Compound; Symmetry; System; Method; Remark; Computed band gap [eV]; measured
AuInGeS4; I-4; using the AgInGeS4 cell parameters; TASK; -; 1.87; -
Pb2Cd2SnSe5; P-1; at 4 GPa; HSE12s; -; 0.72; -
SnCd4Se2Te3; R3m; -; HSE; -; 0.00; -
CoAsS; P213; -; HSEsol; -; 1.68; CoAsS (cobaltite, Pca21): band gap 0.75 eV (298 K)
Cs4Cu2PSb; Amm2; -; GW (G0W0@r2SCAN); -; 1.79; -
Cs2CdSnTeSe3; Cmm2; -; HSE; -; 2.38; -
NaSrPbNbO6; F-43m; -; HSE; -; 3.47; -
C6FI2N3O6; C2; -; HSE06+D3; -; 3.14; -
B2PAs; P3m1; +1.2% equibiaxial strain in (0001); GW (G0W0@PBE); -; 1.61; -
BSc3N4; Imm2; -; r²SCAN; -; 2.05; -
PbSi6C3Ge4; R3m; -; SOGGA; -; 0.00; -
La2S2HF; Ama2; -; GGA-PBEsol; -; 2.00; -
TiMoGe; Pnma; -; DFT-LDA; -; 0.00; -
SnGe5Se12; C2; uniaxial strain ε = -1% along [100]; HSE; -; 2.55; -
Ru2VO6; P42/mnm; -; HISS; -; 0.00; -
TiNBr; R-3m; using the ZrNBr cell parameters; HSE06+D3(BJ); -; 1.91; -
PdNiPtSi2; Pmc21; +2.4% biaxial strain in the (100) plane, other dimensions held; rev-vdW-DF2; -; 0.00; -
AcAgTeO6; P312; -; LAK; -; 0.00; -
Sr3LaTa2Fe2O12; P1; no spin; HSE; -; 0.00; -
CaMn2Sb2; P-3m1; +3% equibiaxial strain in (0001); GGA-PBEsol; not the ground state; 0.00; -
GeSi5N8; I-4; -; GW (G0W0@r2SCAN); -; 5.35; -
Rb2LiAsF6; Fm-3m; uniaxial strain ε = -1.2% along [001]; r²SCAN; -; 4.97; -
La4Y3AlO12; P-1; +2.4% equibiaxial strain in (100); HSEsol; -; 5.66; -
Mg3N2; P-3m1; -1.5% equibiaxial strain in (11-20); BLYP; -; 1.82; unstrained Mg3N2 (Ia-3): band gap 2.8 eV
hexagonal Cr2N; -; external pressure of 16 GPa; WC; -; 0.00; Cr2N (P-31m) at ambient pressure: band gap 0 eV (metallic, no gap)
LaTaN2O; Fmmm; +1% biaxial strain in the (100) plane; B3PW91; -; 2.00; unstrained LaTaN2O (alloy, C2/m): band gap 1.9 eV (optical measurement)
wurtzite-stannite Cu2HgGeS4; -; -; CAM-B3LYP; -; 4.03; band gap 1.6 eV (high-temperature orthorhombic)
W6Ni7; R-3m; biaxially strained by +1.5% in the (0001) plane, cell otherwise fixed; GGA-PBEsol; -; 0.00; -
LaAlF6; Fm-3m; +1% uniaxial strain along [110]; rSCAN; -; 7.31; -
NaZr3O6; Cm; -; HSE; -; 0.00; -
In2Al5As6Sb; R3m; ε = +1.5% along [1-100], all other strain components zero; HSE; -; 0.29; -
MnCoZrSi2; I-4m2; -; HSE12s; -; 0.00; -